Simulation summary

D03 Fe3Ga in Fm-3m
functional: PBEsol
net spin moment: 1.5 Bohr magnetons per atom

CuNiZn₂S₈ in P1̄, #2
functional: PBEsol
bulk elastic modulus: 101 GPa

palladium ditelluride in P3̄m1, #164, (112̄0) face, 10.1 Å thick film
functional: PBE
remark: doubtful: it includes the strain energy of another functional's geometry
E_surf: 0.6 J m⁻²

Ga₂AlP₃ in P3m1, #156, (112̄0) face, 5.8 Å thick film
functional: PBEsol
calculated band gap: 0.3 eV

GaAlN2 in Cm, (010) surface, 7.9 Å film
functional: PET-OMAD-S (machine-learned potential)
E_surf: 2.1 J m⁻²

rutile-type silicon dioxide, (1 1 0) face, 11.9 Å thick film
functional: PBEsol
E_surf: 1.3 J m⁻²
expt.: SiO2 (amorphous): mean surface energy = 0.259 J/m² (296 K, heat of solution)

ordered InSe₀.₅S₀.₅ in R3m, #160, two-dimensional crystal, number of layers: 1
functional: r²SCAN+D3(BJ)
average electron effective mass: 0.23 mₑ

ordered Cd₀.₂Zn₀.₈S in R3m, #160, (112̄0) face, 5.8 Å thick film
functional: LDA
electron affinity: 3.7 eV

ferroelectric LiNbO3 in R3c, (11-20) surface, 10.4 Å film
functional: PBE
IP: 6.7 eV

Si₃C in P4̄m2, #115, substitutional phosphorus impurity at the silicon site (next to 2 C), substitution level 1/24
functional: WC
remark: doubtful: it includes the strain energy of another functional's geometry
substitution energy E_sub: 0.5 eV

Ag₃NbO₄ in C2/c, #15
functional: PBE
remark: doubtful: it includes the strain energy of another functional's geometry
heat of formation: -1.2 eV/atom

tetragonal TlSe in I4/mcm, (101) surface, 5.4 Å film
functional: GLLB-SC
calculated band gap: 1.6 eV
expt.: bulk TlSe (I4/mcm): band gap = 0.74 eV

ReAg₂Cl₆ in R3̄, #148, two-dimensional crystal, 2 layers thick
functional: r²SCAN
calculated band gap: 1.5 eV

Ti₂MnOs in Fm3̄m, #225, substitutional cobalt impurity at the manganese site, substitution level 1/8
functional: r²SCAN+rVV10
remark: doubtful: it includes the strain energy of another functional's geometry
substitution energy E_sub: -0.5 eV

1T-hafnium diselenide, two-dimensional crystal, 4 layers thick
functional: PBE+D3(BJ)
mean distance to the closest neighbouring atom: 2.671 Å
thickness excluding van der Waals radii: 21.44 Å
average interlayer spacing: 6.086 Å

InGaAlP₃ in P3m1, #156, (112̄0) face, 5.9 Å thick film
functional: HSE06@PBE
calculated minimum vertical band gap: 1.381 eV

Ni2GeSi in Pmn21, (100) surface, 6.8 Å film
functional: AM05
mean density of states in a window of roughly ±0.2 eV centred on EF: 0.446 states/eV per atom

barium trisulfide in P4̄2₁m, #113
functional: SevenNet-0 (machine-learned potential)
heat of formation: -1.1 eV/atom

GeBi₂Se₂Te₂ in R3m, #160, two-dimensional crystal, number of layers: 1
functional: rev-vdW-DF2
remark: doubtful: the gap is so narrow that the bands may be crossed or inverted
calculated minimum vertical band gap: 0.396 eV

RuIrNiCu in Pmm2, #25, (1 1 0) face, 6.5 Å thick film
functional: PBEsol
remark: doubtful: it includes the strain energy of another functional's geometry
E_surf: 2.4 J m⁻²

delta-Ni₂Al₃ in P3̄m1, #164, (101̄0) face, 10.5 Å thick film
functional: vdW-DF-C09
remark: doubtful: it includes the strain energy of another functional's geometry
E_surf: 2.7 J m⁻²

ordered In₀.₂Ga₀.₈As in R3m, #160
functional: r²SCAN
average electron effective mass: 0.04 mₑ

RhCo in R3̄m, #166, (101̄0) face, 5.3 Å thick film
functional: MACE-MPA-0 (machine-learned potential)
E_surf: 2.1 J m⁻²

Zr₂O₃Se in Pmm2, #25, substitutional hafnium impurity at the zirconium site (next to 6 O), substitution level 1/8
functional: PBE
a-axis length: 3.987 Å
b-axis lattice constant: 7.242 Å
lattice constant c: 7.593 Å
average bond length at the dopant site (6 nearest neighbors): 2.135 Å
change in cell volume per atom: -0.238 %

LiCoAs in P4/nmm, #129, (1 0 0) face, 3.8 Å thick film
functional: PBE
mean distance to the closest neighbouring atom: 2.364 Å
z_max − z_min of the slab's atomic positions: 2.170 Å
minimum atomic pair distance r_min: 2.278 Å

WGeSi, slab model of the (001) surface, approximately 12 Å in thickness, {110}-oriented in the parent tetragonal frame, hafnium in place of the outermost germanium
functional: PBE
electron work function: 3.5 eV

In₃P₂As in I4̄m2, #119, neutral arsenic vacancy, 30-atom simulation cell
functional: PW91
remark: doubtful: the moment doesn't fit the electron count, so bands are partly filled on this k-mesh
total magnetic moment per cell: 0.748 Bohr magnetons
largest local spin magnetic moment μ_spin: 0.082 Bohr magnetons

Co₂NiSi₆ in P3̄m1, #164, (112̄0) face, 3.8 Å thick film
functional: PBEsol
mean distance to the closest neighbouring atom: 2.274 Å
z_max − z_min of the slab's atomic positions: 2.085 Å
minimum atomic pair distance r_min: 2.255 Å

W₂Mo₂S₇Te in P3m1, #156, neutral molybdenum vacancy (site 1 of 2), 36-atom simulation cell, with respect to the elemental phases
functional: optB88-vdW
remark: doubtful: it includes the strain energy of another functional's geometry
formation enthalpy: 6.1 eV

AgBiCrMoO₈ in I4̄, #82
functional: rVV10+U
cell volume per atom: 13 A^3/atom

GaSe, neutral Se-on-Ga antisite in a sheet, 64-atom cell
functional: PBE
thickness excluding van der Waals radii: 5.454 Å
mean outward relaxation of the nearest neighbours around the defect: 0.239 Å
maximum host-atom displacement: 0.577 Å

ordered AlP₀.₅As₀.₅ in P3̄m1, #164, substitutional tin impurity at the aluminum site (site 2 of 5), substitution level 1/24
functional: PBE
mean density of states in a window of roughly ±0.4 eV centred on EF: 0.206 states/eV per atom